First-principles data

LaRu(11-20) slab (P6_3/mmc), 9.7 Å film / DFT (LDA) (remark: doubtful: it includes the strain energy of another functional's geometry) / surface energy 1.17 J/m2
Ti2RuNi2Al5(101) slab (P4/mmm), 5.7 Å film / r2SCAN+rVV10 (remark: doubtful: it includes the strain energy of another functional's geometry) / surface energy 2.57 J/m2
ZnBiO3 (P-1) / DFT (r2SCAN) / calculated widest gap near the Fermi level 2.222 eV / calculated gap between filled and empty levels 1.334 eV
half-Heusler ZrPdGe (F-43m), (110) surface, 4.3 Å film / HISS / electron affinity 3.46 eV
Pt6Ag3AuCu4 (P1) / EAM (force field) / transverse speed of sound in a polycrystal 1.844 km/s / elastic Debye temperature 255.9 K
Ca4BiTe2Br(100) slab (I4/mmm), 15.7 Å film / rev-vdW-DF2 (remark: doubtful: it includes the strain energy of another functional's geometry) / surface energy 0.46 J/m2
trirutile-type MgTa2O6, germanium on the tantalum site (Ge_Ta), 1 in 8 / hybrid DFT (HSE06) / calculated widest gap near the Fermi level 4.329 eV / calculated gap between filled and empty levels 0.000 eV; vs experiment: undoped MgTa2O6 (P42/mnm): band gap 4.28 eV (absorption edge in optical transmission)
PtAuSn4(101) slab (P4/mmm), 3.8 Å film / DFT (r2SCAN) (remark: doubtful) / density of states within about 0.2 eV of the Fermi level 0.584 states/eV per atom
delafossite CuAlO2 (R-3m), iron on the copper site (Fe_Cu), 14.3% Fe / BLYP / net spin moment of the cell 3 μB / largest spin moment on one atom 2.908 μB
Ga3Al2N2P3(010) slab (Cm), 5.3 Å film / DFT-PBEsol / surface energy 1.05 J/m2
GdCu2Ge2 (I4/mmm) / DFT-PBEsol / lattice constant a 4.030 Å / lattice constant c 10.15 Å / density 8.651 g/cm³ / mean distance to the nearest neighbour 2.545 Å / shortest distance between two atoms 2.406 Å; vs experiment: a = 4.059, c = 10.233 Å (single crystal, single-crystal X-ray diffraction)
Au2Cu8Ge(100) slab (C2/m), 12.6 Å film / DFT (r2SCAN) / mean distance to the nearest neighbour 2.525 Å / distance between the film's outermost nuclei 10.63 Å / shortest distance between two atoms 2.498 Å
HfSeH2 (R-3m), sheet, 2 layers / r2SCAN+D3(BJ) / mean electron mass 0.72 m_e
La2RhSn4 (Amm2), (110) surface, 4.8 Å film / HSE12s / calculated band gap 0.00 eV
Li2ThBr6 (P-31m) / MACE-MPA-0+D3(BJ) (machine-learned potential) (remark: without LO-TO splitting) / top optical phonon 277 cm-1
Ge3N4 (I4_1/amd) / mBJ / calculated widest gap near the Fermi level 3.498 eV / calculated gap between filled and empty levels 3.498 eV
Au2Sb (P63/mmc), (0001) surface, 17.1 Å film / r2SCAN+SOC / surface energy 1.22 J/m2
Ir3Ni (Pmmm), neutral missing nickel atom (v_Ni), 32-atom cell, Ir-rich / DFT (r2SCAN) / defect formation energy 1.54 eV
TiNb2Sb (P42/mmc), In substituting for Sb, 1 in 8 / hybrid DFT (HSE06) / density of states within about 0.4 eV of the Fermi level 0.823 states/eV per atom
In2Sn7 (P-31m) / DFT (r2SCAN) / energy of formation 0.18 eV/atom
HfZr2S6 (P-3m1), neutral missing sulfur atom (v_S) (next to 3 Hf, 3 S and 1 Zr), 36-atom cell, from the pure elements / TPSS (remark: doubtful: it includes the strain energy of another functional's geometry) / defect formation energy -0.72 eV
Cs2HfCl4Br2(100) slab (C2/m), 6.4 Å film / TM / calculated smallest direct gap 3.872 eV
Ce2InGe2 (P4/mbm) / MACE-MPA-0 (machine-learned potential) / energy of formation -0.65 eV/atom
SrBi2O6(11-20) slab (P-31m), 8.4 Å film / optB88-vdW / calculated smallest direct gap 0.732 eV